Simulation summary

formula & symmetry & experimental value & method & ΔH$_f$ [eV atom⁻¹] \\
\hline
FeF$_3$ & P6$_3$/m & FeF3 (R-3c): formation enthalpy = -1042 kJ/mol (298 K) & r2SCAN+U & -2.56 \\
SrRu$_3$Sb$_3$ & P6$_3$/m & - & DFT (r2SCAN) & -0.36 \\
Ba$_3$Sr$_4$La$_3$Gd$_3$NiTe$_{12}$ & P1 & - & DFT (r2SCAN) & -1.75 \\
Ba$_{11}$Fe$_6$O$_8$(AsO$_3$)$_2$(AsO$_4$)$_6$ & C2 & - & DFT (r2SCAN) & -2.21 \\
Mn$_2$Zn$_2$C & P$\bar{3}$m1 & - & DFT (r2SCAN) & -0.09 \\
GeSiN$_2$S & P2$_1$/c & - & r2SCAN+rVV10 & -0.74 \\
Si$_2$Sb$_2$Te & P$\bar{3}$ & - & r2SCAN+rVV10 & 0.04 \\
Nb$_3$TcO$_{10}$ & C2/m & - & DFT (r2SCAN) & -2.50 \\
LaRhB & Pbam & - & DFT (r2SCAN) & -0.55 \\
La2NiCoO6 & P21/c & - & r2SCAN+U & -2.53 \\
Al$_2$Se$_3$ & R$\bar{3}$c & Al2Se3 (Cc): formation enthalpy = -569 kJ/mol, or -1.18 eV/atom (298 K, thermochemical tables) & DFT (r2SCAN) & -0.92 \\
BiAlO3 & Cm & - & optB86b-vdW & -2.26 \\